Simulation summary

β-uranyl oxide by BEEF-vdW -> calculated E_g (direct) 1.42 eV [experiment: band gap = 2.17 eV (experimental value quoted from Idriss)]
L10 TiRh by SCAN -> net spin moment 0.00 μB per atom
fluorite-type strontium difluoride by revPBE -> v_L 4.89 km/s, v_T 2.70 km/s, Debye characteristic temperature 344 K [experiment: longitudinal speed of sound = 5.435 km/s (fluorite), transverse speed of sound = 2.852 km/s (260 K, Hill average of single-crystal elastic constants), Debye temperature = 380 K]
FeOCl (iron(III) oxychloride) (space group Pmmn, #59) by BEEF-vdW -> G_iso 20.3 GPa, E_iso 51.2 GPa, ν (polycrystalline) 0.261, elastic stiffness constant C11 117 GPa, elastic stiffness constant C12 51.8 GPa, elastic stiffness constant C13 11.7 GPa
Li3N (trilithium nitride) (space group P6/mmm, #191) by revPBE+D3 -> calculated E_g (direct) 1.57 eV
K3Cr2P3S12 (space group P21/c) by DFT (LDA) (remark: it relaxed far from the starting structure) -> mean atomic volume 23.7 Å³ per atom [experiment: volume = 26.15 Å³/atom (diffraction)]
CsCl-type TiOs by BEEF-vdW -> mean atomic volume 14.9 Å³ per atom [experiment: volume = 14.47 Å³/atom (diffraction)]
h-holmium manganite by vdW-DF2 -> G_iso 70.3 GPa, E_iso 182 GPa, ν (polycrystalline) 0.292, elastic stiffness constant C11 204 GPa, elastic stiffness constant C12 92.8 GPa, elastic stiffness constant C13 114 GPa